First-principles data

Ga4P2AsSb (Cm) by DFT (PBE) -> atomic volume 24 A^3/atom
fluorite-type PtSn2 (Fm-3m) by DFT-LDA -> K0 109 GPa
BN (P-6m2) by rev-vdW-DF2 -> atomic volume 9 A^3/atom [experiment: BN (F-43m): volume = 5.91 Å³/atom (diffraction)]
TaNbO5 (I4mm) by DFT (PBEsol) (remark: doubtful) -> harmonic average of the effective mass of holes over crystal directions 1.454 m0
ZrTi2N3 (P-3m1), at 5 GPa by DFT (PBEsol) -> lowest q = 0 optical phonon frequency ν_opt (minus sign if imaginary) 178.2 cm-1
MgCdSn2O6 (R3), +2% biaxial strain in the (0001) plane by DFT (PBEsol) -> (0001) out-of-plane strain -1.734 %
Fe2Co2N (P4/mmm), at 7.5 GPa by DFT (PBE) -> relative volume change -3.343 %
bcc Ni by DFT (PBEsol) -> DOS within ~0.2 eV of EF 1.673 states/eV per atom, spin polarization near the Fermi level -62.45 %, maximum site-projected spin moment 0.551 μB, energy relative to fcc 100.7 meV/atom [experiment: Ni (fcc, Fm-3m): ordered moment = 0.6 μB (for Ni, 0 K, neutron diffraction)]
wurtzite GaN, -1.2% uniaxial strain along [1-100] by GFN1-xTB (tight binding) -> lowest q = 0 optical phonon frequency ν_opt (minus sign if imaginary) 97.25 cm-1
K2HgAs (P6_3/mmc) by LAK -> DOS within ~0.2 eV of EF 0.657 states/eV per atom
Cd3ZnTe2Se2 (Amm2) by DFT (PBEsol) -> CBM effective mass 0.05 m0
MgZnO2 (P3m1), P3m1 order with 17% unlike pairs by DFT (PBEsol) -> crystal density 4.264 g cm⁻³, mean nearest-neighbor separation 1.972 Å, a 3.262 Å, unit-cell parameter c 15.43 Å